{"formula": "calcium platinum germanide CaPt2Ge", "sg": "P63/mmc", "xc": "r2SCAN+rVV10", "formation energy from the elements [eV/atom]": -0.8}
{"formula": "MgP4", "sg": "C2/c", "xc": "r2SCAN+rVV10", "mean atomic volume [Å3/atom]": 19, "measured": "MgP4 (P21/c): volume 19.46 Å³/atom (diffraction)"}
{"formula": "silver magnesium indium telluride AgMg2InTe4", "sg": "P-42m", "xc": "HSEsol", "formation energy from the elements [eV/atom]": -0.7}
{"formula": "sodium calcium platinum phosphide NaCaPt2P2", "sg": "Pmc21", "xc": "r2SCAN", "net magnetization [Bohr magnetons per atom]": 0.0}
{"formula": "cesium palladium antimonide Cs3PdSb", "sg": "I-43m", "xc": "r2SCAN+rVV10", "mean atomic volume [Å3/atom]": 42}
{"formula": "Tl5In3Se8", "sg": "P-42m", "xc": "HSE06", "calculated E_gap [eV]": 0.9}
{"formula": "Li3PS4", "sg": "P63mc", "xc": "r2SCAN", "mean atomic volume [Å3/atom]": 20}
{"formula": "O6 Po1 Ra2 Ti1", "sg": "Fm-3m", "xc": "r2SCANh", "calculated direct gap Eg^dir [eV]": 3.23, "density [g/cm3]": 8.85, "E_hull (compound itself excluded from the hull) [meV per atom]": 8}
{"formula": "Ce-Mg-Co compound Ce2Mg3Co2", "sg": "Cmmm", "xc": "r2SCAN", "net magnetization [Bohr magnetons per atom]": 0.0}
{"formula": "Li5In4", "sg": "P-3m1", "xc": "r2SCAN", "mean atomic volume [Å3/atom]": 19}
{"formula": "Ba1 O1 Ra1 Se1", "sg": "P4/nmm", "xc": "r2SCAN", "net magnetization [Bohr magnetons per atom]": 0.0}
{"formula": "C1 I2 Na2 O2", "sg": "C2/m", "xc": "PBE", "formation energy from the elements [eV/atom]": -1.3}